First-principles data

corundum-type indium sesquioxide (R-3c, No. 167) was studied in DFT-PBEsol, where its volume equals 12.7 Å³/atom. In the lab, In2O3 (R-3c) shows a volume of 12.61 Å³/atom (diffraction).
Within SevenNet-l3i5 (machine-learned potential), HfTa2Ge6 (C222) is found to have a volume of 16.9 Å³/atom.
Within DFT-PBEsol, wurtzite aluminium arsenide (P6$_{3}$mc, No. 186) (remark: doubtful) is found to have a volume of 23.0 Å³/atom. Measurements on AlAs (F-43m) find a volume of 22.67 Å³/atom (diffraction).
Within PET-OMAD-S (machine-learned potential), tetragonal Tl$_{2}$InGaSe$_{4}$ (I-42m, No. 121) is found to have a volume of 26.3 Å³/atom.
Within DFT-PBE, tetragonal PtCuAl$_{4}$ (I422, No. 97) is found to have a volume of 15.7 Å³/atom.
Within DFT (LDA), hexagonal BP (boron monophosphide) (P6$_{3}$/mmc, No. 194) is found to have a volume of 15.4 Å³/atom. Experiment gives BP (F-43m) a volume of 11.77 Å³/atom (diffraction).
Within DFT-PBEsol, AlB3P4 (P-43m) is found to have a volume of 13.7 Å³/atom.
cubic Al$_{3}$Pb (Pm-3m, No. 221) was studied in DFT-PBEsol, where its volume equals 20.7 Å³/atom.